First-principles data

Compound, Symmetry, measured, Theory, Volume [Å³ per atom]
TiCo₃B₂, "P6/mmm, No. 191", -, r2SCAN, 10
elpasolite Cs2NaLaF6, Fm-3m, -, r2SCAN, 20
K2RuSbO6, P4/mmm, -, r2SCAN, 12
LaCo₄B, "P6/mmm, No. 191", -, r2SCAN, 13
ZrIBr, "P-3m1, No. 164", -, r2SCAN+rVV10, 28
NbBeBO, Cm, -, PBE, 10
NaCuZr2F11, P-1, -, r2SCAN, 14
Mg₃Au, "P2₁3, No. 198", Mg3Au (P-3c1): volume = 19.73 Å³/atom (diffraction), r2SCAN, 19
BaB₄O₇, "R32, No. 155", -, r2SCAN, 12
V₆NiGa, "Pm-3, No. 200", -, r2SCAN+rVV10, 13
LaReC₂, "Pnma, No. 62", -, r2SCAN, 15
Cr₃S₂Cl₂, "P-1, No. 2", -, r2SCAN+rVV10, 19
Pb₂AlAsO₆, "R3, No. 146", -, r2SCAN+rVV10, 15
RbAuI₃, "C2/m, No. 12", "volume = 40.85 Å³/atom (295 K, diffraction)", r2SCAN, 42
CuRh₂O₆, "Pnnm, No. 58", -, r2SCAN, 10
CePt₂Sn₂, "P4/nmm, No. 129", volume = 21.79 Å³/atom (diffraction), PBE, 23
Ho₄MnS₇, "Cm, No. 8", -, r2SCAN, 22
KVF3, I4/mcm, KVF3 (Pm-3m): volume = 14.10 Å³/atom (diffraction), r2SCAN+U, 14
Tl2WO4, P-3m1, -, r2SCAN, 20
Rb₂MgCoF₆, "P4/mmm, No. 123", -, r2SCAN+U, 14
CsNa₂Sb, "Fm-3m, No. 225", -, r2SCAN+rVV10, 32
BaThTeO₆, "P-6c2, No. 188", -, r2SCAN, 18
MoSi2, Cccm, MoSi2 (I4/mmm): volume = 13.42 Å³/atom (diffraction), PBE, 14
CIF3, Cmce, -, r2SCAN+rVV10, 20
Eu₂HfO₄, "P2₁/c, No. 14", -, r2SCAN, 15
K4CrAgP3, P21/m, -, r2SCAN+rVV10, 27
NiPCl₇, "P6₃, No. 173", -, r2SCAN, 26
TlAlF₆, "P-31c, No. 163", -, PBE0, 13
Rb2NiMnCl6, P4/mmm, -, r2SCAN+U+rVV10, 24
KCeHg₄, "F-43m, No. 216", -, PBE, 28
AcMg₂InSe₅, "Cmc2₁, No. 36", -, r2SCAN+rVV10, 25
Mg3AsP, P3m1, -, r2SCAN, 20